DFT results

## Ta2Pt3S2Se8 (P-1), Nb_Ta, substitution level 1/4
rVV10 results
density of states within about 0.4 eV of the Fermi level: 0.347 states/eV per atom

## Ni6Au2Cu2In5 (P3m1)
HSE06 results
density of states within about 0.4 eV of the Fermi level: 0.367 states/eV per atom

## hexagonal GaTe, C_Ga, substitution level 1/16
HSE06+D3(BJ) results
density of states within about 0.4 eV of the Fermi level: 0.073 states/eV per atom

## Ni5Au4 (I4/mmm)
r2SCAN results
remark: doubtful
density of states within about 0.4 eV of the Fermi level: 1.054 states/eV per atom

## Sc4SbTeSeS (P2/m)
LAK results
density of states within about 0.4 eV of the Fermi level: 0.480 states/eV per atom

## W2V2S5Se3 (P3m1), neutral F interstitial, 36-atom cell
r2SCAN results
density of states within about 0.4 eV of the Fermi level: 0.195 states/eV per atom
spin polarisation near the Fermi level: -44.81 %
net spin moment of the cell: 4.403 μB
largest spin moment on one atom: 0.965 μB

## Sr2Pd4ZnP3 (P-4m2), Cu_Pd (site 1 of 3), substitution level 1/16
vdW-DF3-opt1 results
density of states within about 0.4 eV of the Fermi level: 0.461 states/eV per atom

## CaPd4Ge2 (P4_2/mnm)
PBEsol results
density of states within about 0.4 eV of the Fermi level: 0.452 states/eV per atom
shear modulus (Hill average): 42.02 GPa
Young's modulus (Hill average): 114.4 GPa
elastic constant C11: 167.1 GPa
elastic constant C12: 114.8 GPa
elastic constant C13: 122.2 GPa

## ScAgGe (P-62m)
optB86b-vdW results
density of states within about 0.4 eV of the Fermi level: 0.259 states/eV per atom

## Mg5Sb (Cmmm), Sn substituting for Mg (site 2 of 3), 1 in 30
AM05 results
density of states within about 0.4 eV of the Fermi level: 0.412 states/eV per atom

## RhAu8 (I4/mmm)
vdW-DF3-opt1 results
density of states within about 0.4 eV of the Fermi level: 0.583 states/eV per atom

## Ba2YCu4O8 (Cmmm), Co_Cu (site 1 of 2), Co doping level: 12.5%
PBEsol results
density of states within about 0.4 eV of the Fermi level: 0.319 states/eV per atom
spin polarisation near the Fermi level: -29.01 %
net spin moment of the cell: 2.495 μB
largest spin moment on one atom: 1.671 μB

## Hf4PtPd (P4/mmm), Ti_Hf (next to 9 Hf, 1 Pd and 4 Pt), Ti doping level: 12.5%
r2SCAN results
density of states within about 0.4 eV of the Fermi level: 0.587 states/eV per atom

## YbHg (Pm-3m)
BEEF-vdW results
density of states within about 0.4 eV of the Fermi level: 0.512 states/eV per atom

## TiFe3Al2 (P4/mmm), C_i×, supercell of 24 atoms
PBEsol results
density of states within about 0.4 eV of the Fermi level: 0.830 states/eV per atom
spin polarisation near the Fermi level: -29.21 %
net spin moment of the cell: 3.295 μB
largest spin moment on one atom: 1.021 μB

## La2Ag3GaAl4 (P-4m2), Ge substituting for Ga, 1 in 4
r2SCAN+SOC results
density of states within about 0.4 eV of the Fermi level: 0.421 states/eV per atom

## ZrTiMo2Ge2 (Pmn2_1)
WC results
density of states within about 0.4 eV of the Fermi level: 0.539 states/eV per atom

## Hf2TaIr (P4/mmm), Ni_Ir, substitution level 1/8
r2SCAN results
density of states within about 0.4 eV of the Fermi level: 0.791 states/eV per atom

## orthorhombic MnCoGe
HSE06 results
density of states within about 0.4 eV of the Fermi level: 0.212 states/eV per atom
spin polarisation near the Fermi level: 19.32 %
largest spin moment on one atom: 3.707 μB
experiment: ordered moment 3.54 μB (for Mn, 1.2 K, neutron powder diffraction)

## Pb2TiNbO6 (P4/mmm), Sn_Pb, substitution level 1/8
PBEsol results
density of states within about 0.4 eV of the Fermi level: 0.267 states/eV per atom

## Pd6Se7Cl (Pm), near configuration
r2SCAN results
density of states within about 0.4 eV of the Fermi level: 0.560 states/eV per atom
interaction energy of the pair (negative for attraction): 0.074 eV

## TiV5Sn2 (P-4m2), Hf_Ti, substitution level 1/4
HSE06 results
remark: doubtful: the cells may differ in a second way, such as a distortion that only some of them made, so their differences needn't come from the stated change
density of states within about 0.4 eV of the Fermi level: 0.776 states/eV per atom

## Ba4Ir2O9 (P-3m1)
PBEsol results
density of states within about 0.4 eV of the Fermi level: 0.510 states/eV per atom
spin polarisation near the Fermi level: -2.82 %
largest spin moment on one atom: 0.747 μB

## Pt2Ge (P31m)
LDA results
density of states within about 0.4 eV of the Fermi level: 0.255 states/eV per atom